orthorhombic GeI3Na (space group Cmc2_1, No. 36) by r²SCAN+rVV10 (remark: without LO-TO splitting) → highest zone-center phonon 173 cm⁻¹
rhombohedral C3K2N3NaS3 (space group R3c, No. 161) by r2SCAN (remark: without LO-TO splitting) → highest zone-center phonon 2137 cm⁻¹
CaPdTe (space group F-43m) by r²SCAN+rVV10 (remark: without LO-TO splitting) → highest zone-center phonon 196 cm⁻¹
Lu6Be5F28 (space group I-4m2) by r2SCAN (remark: without LO-TO splitting) → highest zone-center phonon 878 cm⁻¹
tetragonal BNaO6Si2 (space group I4_1/a, No. 88) by r2SCAN (remark: without LO-TO splitting) → highest zone-center phonon 1193 cm⁻¹
inverse spinel Mg2SnO4 (space group Imma) by r2SCAN (remark: without LO-TO splitting) → highest zone-center phonon 656 cm⁻¹
α-titanium nitride bromide by r²SCAN+rVV10 (remark: without LO-TO splitting) → highest zone-center phonon 660 cm⁻¹
monoclinic Be2Br3Cl2K (space group C2, No. 5) by PBEsol (remark: without LO-TO splitting) → highest zone-center phonon 600 cm⁻¹
Rb2Ti3O7 (space group C2/m) by r2SCAN (remark: without LO-TO splitting) → highest zone-center phonon 899 cm⁻¹
PbS (space group Pnma) by r²SCAN+rVV10 (remark: without LO-TO splitting) → highest zone-center phonon 262 cm⁻¹; vs lab value: PbS (Fm-3m): highest zone-centre phonon 65.04 cm⁻¹ (300 K, zone-centre TO phonon)
tetragonal bismuth oxybromide (space group P4/nmm, No. 129) by r²SCAN+D4 (remark: without LO-TO splitting) → highest zone-center phonon 474 cm⁻¹
Li2TiP2 (space group I-42d) by r²SCAN+rVV10 (remark: without LO-TO splitting) → highest zone-center phonon 390 cm⁻¹